LDA predicts that KTlPb2Cl6 (R3, rhombohedral) ((10-10) in-plane biaxial strain of +1%) has an energy difference ΔE with respect to the unstrained lattice of 0.204 meV/atom and a mean biaxial stress (tension positive) of 0.129 GPa.
r2SCAN+SOC gives Sr2PtAl (R3m, rhombohedral) (uniaxially strained by -1% along [11-20]) a DOS within ~0.2 eV of EF of 0.772 states/eV per atom and a Fermi-surface average of vF of 4.211 10⁵ m/s.
r2SCAN gives Cd2AlNO2 (Cmc21, orthorhombic) a V/N of 13.8 Å^3/atom.
When SiS2 (I-42d) is measured, the volume is 21.34 Å³/atom (diffraction). LDA predicts that HP1-SiS2 has a V/N of 21.5 Å^3/atom.
PET-OMAD-S (machine-learned potential) gives Sc3GaN4 (Pmmm, orthorhombic) a bulk modulus B of 200 GPa.
r2SCAN+rVV10 predicts that LaNiCuGa (R3m, rhombohedral) has a V/N of 18.6 Å^3/atom.
HSE06 predicts that Rb2Na2MgZn3As4 (Fmm2, orthorhombic) has a calculated band gap Eg of 0.88 eV.
Experimentally, InN (P63mc) has a volume of 15.39 Å³/atom (diffraction). r2SCAN gives hexagonal InN a V/N of 15.6 Å^3/atom.
r2SCAN+D3(BJ) predicts that ZrTiTe4 (P2/m, monoclinic) ((100) in-plane biaxial strain of +2.4%) (remark: without LO-TO splitting) has a highest optical phonon frequency at Γ of 237 cm-1.
HSE06+D3(BJ) gives Zr2SnSe6 (P-3m1) an E_f of -1.18 eV per atom.
r2SCAN gives Rb2TiCl2Br4 (C2/m, monoclinic) an E_f of -1.91 eV per atom.
PBEsol gives L12-ordered Au3Cu a Fermi-surface average of vF of 8.201 10⁵ m/s.
optB86b-vdW predicts that Sc2Ti2O7 (C2/m, monoclinic) has a calculated lowest direct bandgap of 3.876 eV.
HSE06 predicts that Ag2Zn2TeO6 (C2/m, monoclinic) (P = 16 GPa) has a calculated band gap Eg of 1.61 eV.
PBEsol gives CdMnTe2 (Pmm2, orthorhombic) (with the lattice vectors of CdZnTe2) (remark: without LO-TO splitting) a highest optical phonon frequency at Γ of 205 cm-1.
In the lab, InP (F-43m) shows a band gap of 1.35 eV (300 K). r2SCAN0 gives zinc-blende InP (F-43m, cubic) a calculated band gap Eg of 2.45 eV.